Simulation summary

formula  space group  system  method  remark  result  expt.
Ga2Nb3Br9  C2/m  -  r²SCAN+rVV10  -  volume 28 Å³/atom  -
ScTiMo2C4  #164  -  anisotropic Eliashberg theory in r²SCAN  -  superconducting temperature by anisotropic Eliashberg theory in r2SCAN 34.7 K  -
Cr5O12  #148  -  r²SCAN+U  -  volume 15 Å³/atom  -
Sr2RhH5  #107  -  r²SCAN+rVV10  -  net magnetic moment 0.0 μB/atom  -
Rb3VO4  #121  -  r2SCAN  or more  hole mass in the heaviest direction 50 mₑ  -
KBiO2  #15  -  HSE06  -  calculated band gap 2.6 eV  -
La2C2I  #12  -  phonons alone in r²SCAN, at 300 K  -  mean free path of electrons at 300 K 4.8 nm  -
KNa(IO3)2  P21  -  r2SCAN  without LO-TO splitting  highest zone-center phonon frequency 806 cm-1  -
Tl2SeI2Br4  I4/m  -  r²SCAN+rVV10  without LO-TO splitting  highest zone-center phonon frequency 198 cm-1  -
Rb2TiAs2  Ibam  gap: HSE06, wavelength: 589, thickness: 500  r²SCAN+rVV10 with independent particles and HSE06's gap, where absorption reaches 1 per μm  -  photon energy at which absorption reaches 1 per μm 0.99 eV  -
CsKLiGaF6  #216  -  PBEsol  -  static dielectric constant 17  -
Ge2Sb2TeSe2S2  #164  -  r²SCAN, of the electrons alone, at long wavelengths  -  birefringence 1.954; refractive index 5.322  -
Pb2MgWO6  #146  -  HSE06  without LO-TO splitting  highest zone-center phonon frequency 842 cm-1  -
ThOSe  P4/nmm  -  r2SCAN  -  volume 19 Å³/atom  volume = 18.88 Å³/atom (100 K, diffraction)
Mg3PtAu2In3  #189  -  PBE  -  calculated band gap 0.0 eV  -
Hf2Ni2AlSb  #115  -  r2SCAN  -  net magnetic moment 0.0 μB/atom  -
LiBiF4  I41/a  -  r2SCAN  -  density 6.23 g/cm³; energy above competing phases -1 meV/atom; cohesive energy 4.03 eV/atom  -
LaBi  Fm-3m  -  PBEsol  -  volume 35 Å³/atom  -
WI4Cl2  #2  -  r²SCAN+rVV10  -  formation energy -0.4 eV/atom  -
YP12I3  #2  -  r²SCAN+rVV10  -  electron mass in the lightest direction 0.16 mₑ; electron mass in the heaviest direction 1.31 mₑ; density-of-states mass of the electrons 0.41 mₑ; electrons' distance to the next band at their edge 0.44 eV; electrons' least distance to the next band, among the states near their edge 0.27 eV; distance from the electrons' edge to the other spin's 0.00 eV  -
CuPt-type In0.5Al0.5P  -  -  r²SCAN+rVV10  -  formation energy -0.5 eV/atom  -
LiSrTa2O6(OH)  Ama2  -  HSE06 with spin-orbit coupling  -  valley splitting of the valence edge in HSE06 0.000 meV  -
RbBa3Bi4O12  #167  -  r2SCAN  -  ratio of the second-greatest to the greatest of the three principal plasma energies 0.93; mean ε2 of the transitions between bands from 800 to 2500 nm 1.1; mean absorption of a small sphere in water from 700 to 1350 nm 39.5 μm² per μm³; mean absorption of a small sphere in water from 400 to 700 nm 8.0 μm² per μm³  -
LuWSe2Br3  #147  -  r²SCAN+rVV10 with independent particles and HSE06's gap  -  electronic permittivity by independent particles 6.48; spread of the onset of absorption between polarisations 0.99 eV; limiting solar efficiency of a film 500 nm thick 23.0 %; absorption coefficient at 589 nm 6.19 per μm  -